Q: What does r2SCAN's bands with HSE06's correction to the gap (with spin-orbit coupling) give for CdCu2Se2SiTe2 [Fmm2] (temperature: 600, carriers: electrons, doping: 19)?
A: The bandgap calculated with spin–orbit coupling (SOC) is 1.08 eV.

Task: estimate the HSE result for O41Sb24V2 [P222].
Answer: bandgap calculated with spin–orbit coupling (SOC) 2.92 eV

Q: What does derived from HSE06 and from r2SCAN's bands fitted to HSE06's (with spin-orbit coupling) give for Mg3CdTe4 (magnesium cadmium telluride) [P-4m2]?
A: The bandgap calculated with spin–orbit coupling (SOC) is 2.50 eV.
As measured, Mg3CdTe4 (alloy, F-43m) has a band gap of 2.8 eV (film).

Task: estimate the r²SCAN result for Ga4GeSb2Se [I-42m] (temperature: 600, carriers: electrons, doping: 19).
Answer: bandgap calculated with spin–orbit coupling (SOC) 0.15 eV

Task: estimate the r2SCAN's bands with HSE06's correction to the gap (with spin-orbit coupling) result for Ag3SbTe3 [R-3] (temperature: 300, carriers: holes, doping: 19).
Answer: bandgap calculated with spin–orbit coupling (SOC) 0.86 eV

Task: estimate the r2SCAN+U result for Hg2WO4 [C2/c] (temperature: 900, carriers: holes, doping: 19).
Answer: bandgap calculated with spin–orbit coupling (SOC) 2.17 eV

Task: estimate the r2SCAN's bands with HSE06's correction to the gap (with spin-orbit coupling) result for Sr3In2P4 (strontium indium phosphide) [Pnnm] (temperature: 600, carriers: holes, doping: 19).
Answer: bandgap calculated with spin–orbit coupling (SOC) 1.32 eV

Task: estimate the r2SCAN's bands with HSE06's correction to the gap (with spin-orbit coupling) result for AgMg2AlTe4 (silver magnesium aluminum telluride) [I-42m] (temperature: 300, carriers: holes, doping: 19).
Answer: bandgap calculated with spin–orbit coupling (SOC) 2.49 eV